## Ga4AlPSb4 (Imm2), (100) surface, 8.5 Å film
HSE06 hybrid DFT results
calculated band-gap energy: 0.97 eV

## (010) α-P$_{4}$Ru surface, film thickness 11.6 Å
GW (G0W0@r2SCAN) results
calculated band-gap energy: 0.80 eV
measured: bulk P4Ru (r, CdP4 type, P21/c): band gap = 0.38 eV (powder, 300 to 500 K, thermal gap, twice the resistivity activation energy, resistivity vs temperature)

## PRuSe (P2$_{1}$/c, No. 14)
DFT (PBEsol) results
calculated band-gap energy: 0.31 eV

## (100) CaGe$_{2}$PtSi surface (I4mm, No. 107), film thickness 4.4 Å
HSE06 hybrid DFT results
calculated band-gap energy: 0.00 eV

## RuNbO4 (P-421m), (100) surface, 7.2 Å film
DFT (PBEsol) results
calculated band-gap energy: 0.00 eV

## (11$\bar{2}$0) Br$_{6}$CdCsY surface (P312, No. 149), film thickness 7.2 Å
HSE06 hybrid DFT results
calculated band-gap energy: 4.60 eV

## (110) Ir$_{5}$MoTi$_{4}$ surface (P4/mmm, No. 123), film thickness 4.0 Å
HSE06 hybrid DFT results
calculated band-gap energy: 0.00 eV

## Pb$_{8}$Te, (001) surface slab, ~10 Å thick, outermost Pb replaced by Ge
DFT (PBEsol) results
calculated band-gap energy: 0.00 eV

## (100) Ca$_{2}$CuO$_{3}$ surface (Immm, No. 71), film thickness 8.1 Å
HSE06 hybrid DFT results
calculated band-gap energy: 0.00 eV
measured: bulk Ca2CuO3 (Immm): band gap = 1.7 eV (electron spectroscopy)

## MgLa3Ce3Sn (P-4m2)
DFT-LDA results
calculated band-gap energy: 0.00 eV

## (010) CdPb$_{2}$SSe$_{2}$ surface (Imm2, No. 44), film thickness 8.9 Å
DFT-LDA results
calculated band-gap energy: 0.67 eV

## Sr2Ag2Ge (C2/c)
HSE12s results
calculated band-gap energy: 0.00 eV

## Li$_{2}$Na$_{2}$NpO$_{5}$ (Cm, No. 8)
DFT (PBEsol) results
calculated band-gap energy: 0.70 eV

## BaMgN$_{4}$ (C2, No. 5)
DFT-LDA results
calculated band-gap energy: 0.00 eV

## FH$_{2}$K$_{2}$Rb (I4/mmm, No. 139)
HSE06 hybrid DFT results
calculated band-gap energy: 4.88 eV

## Bi8Te3SeS2 (Pm)
HSE06+D3(BJ) results
calculated band-gap energy: 0.00 eV